Computed values

When MgTi$_2$TaO$_6$ in R3 is calculated with CHGNet 0.3.0 (machine-learned potential), the volume is 10.8 Å³ per atom. When CaLaIrNi in Amm2 is calculated with PET-OMat-S (machine-learned potential), the lowest optical phonon at the zone centre (negative if imaginary) is 80.13 cm⁻¹. When Ta$_2$CoCuAl$_4$ in R-3m is calculated with DFT-PBEsol, the density of states within about 0.2 eV of the Fermi level is 0.721 states/eV per atom. We ran vdW-DF2 on Hg4ZnSeTe4 in I-4m2 and found that its volume is 37.8 Å³ per atom. We ran SevenNet-l3i5 (machine-learned potential) on LaO$_2$ in I4$_1$/amd and found that its formation energy is -2.51 eV per atom. When Fe5PtPdNi3 in Amm2 is calculated with DFT-HSE06, the density of states within about 0.2 eV of the Fermi level is 0.356 states/eV per atom, the spin polarisation near the Fermi level is -43.01 % and the largest spin moment on one atom is 3.362 μB. We ran DFT (LDA) on HfTiAg in I4mm and found that its volume is 17.6 Å³ per atom. We ran DFT-PBEsol on ZrTi$_5$N$_8$ in Cmmm and found that its volume is 10.5 Å³ per atom. We ran DFT-PBEsol on Ti$_2$WAl$_2$ in P4/mbm (remark: without LO-TO splitting) and found that its highest zone-center phonon is 494 cm⁻¹. When C$_{14}$H$_{24}$N$_2$NiO$_{15}$P$_4$ in C2/c (-2% (001) biaxial strain) is calculated with rVV10, the volume is 9.3 Å³ per atom. In experiments on unstrained C14H24N2NiO15P4 (C2/c), the volume is 9.56 Å³/atom (293 K, diffraction). When MnAu$_5$Al in P4/mmm is calculated with DFT-HSE06, the magnetic moment is 0.00 μB per atom. We ran SG4 on Cu2ZnSnS3Se in Cc (+1% biaxial strain in the (001) plane) and found that its density of states within about 0.4 eV of the Fermi level is 0.303 states/eV per atom, its energy relative to the unstrained cell is 1.152 meV/atom and its mean in-plane stress, positive in tension is 1.011 GPa. When CuAlSe$_2$ in Fdd2 is calculated with DFT-r2SCAN, the volume is 21.6 Å³ per atom. In the lab, CuAlSe2 (I-42d) shows a volume of 21.54 Å³/atom (diffraction). When FrK$_2$AgAu$_2$Sb$_2$ in C2/m is calculated with DFT-r2SCAN, the electron effective mass is 0.25 electron masses. When MgAlInHfO$_6$ in R3 is calculated with r²SCAN+rVV10, the volume is 10.9 Å³ per atom. When Ti$_8$Ru$_3$Ag in P4/mmm is calculated with SCAN+rVV10 (remark: doubtful: it includes the strain energy of another functional's geometry), the formation energy is -0.48 eV per atom. When AgPAsN in C2 (ordered, space group C2, 36% unlike pairs) is calculated with DFT-r2SCAN (remark: doubtful: the cells may differ in a second way, such as a distortion that only some of them made, so their differences needn't come from the stated change), the density of states within about 0.4 eV of the Fermi level is 0.198 states/eV per atom and the energy relative to the I212121 order is 64.25 meV/atom. We ran DFT-HSE06 on ReGe in P2$_1$3 and found that its calculated band gap is 0.00 eV. We ran DFT-HSE06 on VIrRhCo in Pmmm (P = 4 GPa) and found that its density of states within about 0.2 eV of the Fermi level is 0.336 states/eV per atom and its mean Fermi velocity is 5.774 10⁵ m/s. When WSTe in Aem2 is calculated with r²SCAN+rVV10, the volume is 21.9 Å³ per atom. When Pt$_4$Ag$_3$Sn in I4/mmm is calculated with SG4, the volume is 16.0 Å³ per atom. When Pb2Sn4Zn2SeS7 in P1 is calculated with DFT-PBEsol, the electron effective mass is 0.27 electron masses. We ran PET-OMAD-S (machine-learned potential) on Ca$_6$MoWO$_{12}$ in R-3 (under uniaxial strain of +1% in the [11-20] direction) and found that its volume is 13.7 Å³ per atom. We ran MEAM (force field) on Mn$_5$Fe$_2$Co$_7$ in P4/mmm (remark: without LO-TO splitting) and found that its highest zone-center phonon is 288 cm⁻¹.